Calculated properties

formula, symmetry, system, measured, functional, remark, result
iron(II) oxide (FeO), "P42/mmc, No. 131", -, -, CHGNet 0.3.0 (machine-learned potential), not the ground state, lowest optical phonon frequency at Γ (imaginary shown as negative) 33.07 cm-1
barium magnesium hafnium selenide (BaMgHfSe4), "P4/nbm, No. 125", -, -, PBEsol, -, Debye temperature from elastic wave velocities 164.3 K
TaV, Pm-3m, 1 + 1 superlattice, -, PBEsol, -, electron-phonon resistivity at 300 K 18.1 micro-ohm cm
ScF3, Pm-3m, -, -, r²SCAN, -, highest zone-center phonon frequency of the computed cell 652.0 cm-1
BeZn3S4, P-43m, -, -, r²SCAN, -, calculated band-gap energy 3.39 eV
Rh2PtAl3 intermetallic, "P4/mmm, No. 123", fixed Rh2CuAl3 cell, -, r²SCAN, -, "mean NN distance 2.561 Å; ⟨d_NN⟩ (Pt site, 8-fold coordination) 2.607 Å"
AgBrCl, P21/m, -, -, rVV10, -, lowest optical phonon frequency at Γ (imaginary shown as negative) 29.85 cm-1
mercury phosphide (HgP2), "P63/mmc, No. 194", -, -, HSE06, doubtful: it relaxed to a cell whose proportions differ from the given one's by over 8%, calculated lowest direct bandgap 0.875 eV
PbCd2S2Te, "Imm2, No. 44", fixed Cd2HgS2Te cell, -, PBEsol, -, calculated band-gap energy 0.93 eV
NbRuCo2, P4/mmm, +3% shear strain between [001] and [110], -, PET-MAD-S 1.6 (machine-learned potential), -, lowest optical phonon frequency at Γ (imaginary shown as negative) 145.0 cm-1
rutile niobium dioxide, -, -, NbO2 (I41/a): volume 11.69 Å³/atom (diffraction), PET-OMAD-S (machine-learned potential), -, volume per atom 11.7 A^3/atom
MgCd3S2Se2, R3m, -, -, SG4, without LO-TO splitting, highest phonon wavenumber at q = 0 (without LO–TO splitting) 312 cm-1
dinickel germanide (Ni2Ge), "P63/mmc, No. 194", ε_biax = -1% in the (0001) plane, -, MS-PBEl, -, calculated band-gap energy 0.00 eV
YPd3Al2 intermetallic, "P6/mmm, No. 191", -, -, r²SCAN, -, "D_calc 7.353 g/cm³; mean NN distance 2.645 Å; lattice constant a 5.531 Å; unit cell dimension c 3.940 Å; ⟨d_NN⟩ (Pd site, 8-fold coordination) 2.651 Å"
RuCoGa2, P4/mmm, -, -, PBEsol+SOC, -, D(E) averaged from about 0.2 eV below to about 0.2 eV above E_F 0.582 states/eV per atom
potassium lutetium niobium oxide (KLu2NbO6), "R3, No. 146", -, -, PBEsol, -, volume per atom 13.9 A^3/atom